First-principles data

DFT-PBE run on ZrTaCoSi2 in I-4m2, -1% biaxial strain in the (001) plane finished: volume = 15.8 Å³/atom
PET-MAD-S 1.6 (machine-learned potential) run on RuCu2Al6 in Cmmm, no. 65 finished: volume = 16.2 Å³/atom
DFT-PBEsol run on InGaP2 in R-3m, no. 166 finished: volume = 18.4 Å³/atom
PET-OMAD-S (machine-learned potential) run on TlGaTe2 in R-3m finished: volume = 27.9 Å³/atom; vs observed: TlGaTe2 (I4/mcm): volume = 30.48 Å³/atom (diffraction)
MACE-MPA-0 (machine-learned potential) run on ZrW4Ti3Si8 in Pm, no. 6 (remark: doubtful: it relaxed to a cell whose proportions differ from the given one's by over 8%) finished: volume = 14.7 Å³/atom
DFT-PBEsol run on Nb2W5 in C2/m, no. 12 finished: volume = 16.1 Å³/atom
WC run on Sb in Pm-3m finished: volume = 28.6 Å³/atom; vs observed: volume = 31.55 Å³/atom (diffraction)
rigid-ion Morse (force field) run on tetragonal ZrO2, +1% [110] uniaxial strain (remark: doubtful) finished: volume = 11.1 Å³/atom; vs observed: unstrained ZrO2 (P42/nmc): volume = 11.16 Å³/atom (diffraction)